PBE0 predicts that Mg<sub>32</sub>Bi<sub>15</sub>PO<sub>72</sub> (space group No. 143) has a bandgap calculated with the PBE0 hybrid functional of 3.35 eV. r²SCAN gives the lanthanum copper sulfide LaCuS<sub>2</sub> (space group No. 14) a mean atomic volume of 21 Å3/atom. Experimentally, it has a volume of 20.86 Å³/atom (diffraction).